formula  symmetry  theory  computed bandgap energy [eV]  lab value
ordered In0.25Ga0.75N  Pmn2_1, No. 31  DFT-HSE06  2.38  In0.25Ga0.75N (alloy, wurtzite, P63mc): band gap = 2.71 eV (film, spectroscopic ellipsometry)
LiMgGa2AlTe4  P2_1/c, No. 14  DFT-HSE06  0.88  -
rhombohedral CdTiO3  -  r²SCANh  4.42  CdTiO3 (R-3): band gap = 4.03 eV (film, 174.85 nm, UV-Vis transmission)
BiGeC2NH8S4  P21  r²SCAN+rVV10  2.36  -
α-HgS  -  r²SCAN+rVV10  1.64  band gap = 2.1 eV (cinnabar (alpha), direct)
BaZnPbSb  I4/mmm, No. 139  r²SCAN+rVV10  0.00  -
COS  R3m  HSE06+D3  6.06  -
CaBi2Te4  R-3m, No. 166  DFT-HSE06  1.24  -
TiTeSe2O8  Aem2  r²SCAN+rVV10  1.59  -
BeSiS3  C2221  rev-vdW-DF2  2.66  -
Sc2Si4O11  C2  DFT-HSE06  6.46  -
LaY3Rh3PtSbTe3  P6_3mc, No. 186  DFT-HSE06  0.00  -